Calculated properties

SevenNet-l3i5+D3(BJ) (machine-learned potential) gives rock-salt ZnO (Fm-3m) a shear modulus (Hill average) of 66.09 GPa, a Young's modulus (Hill average) of 176.6 GPa and an energy relative to the wurtzite structure of 95.47 meV/atom. Experimentally, ZnO (P63mc) has a shear modulus of 47 GPa and a Young's modulus of 123 GPa. PET-OMAD-S (machine-learned potential) predicts that α-Zn$_{3}$P$_{2}$ (-1.6% biaxial strain in the (001) plane) has a volume of 18 Å³ per atom. When unstrained Zn3P2 (P42/nmc) is measured, the volume is 18.59 Å³/atom (diffraction). PBEsol gives bixbyite-type V$_{2}$O$_{3}$ a density of 4.976 g/cm³, a mean distance to the nearest neighbour of 1.950 Å, a lattice constant a of 9.284 Å and a mean distance from the V site to its 6 nearest neighbours of 2.003 Å. When it is measured, a = 9.382 Å (cubic bixbyite, 4 K, neutron powder diffraction). When V2O3 (R-3c) is measured, the density is 4.87 g/cm³ (293 K). PET-OMat-S (machine-learned potential) predicts that ordered AlAs$_{0.5}$Sb$_{0.5}$ (P3m1) (+1.5% uniaxial strain along [1-100]) has a volume of 27 Å³ per atom.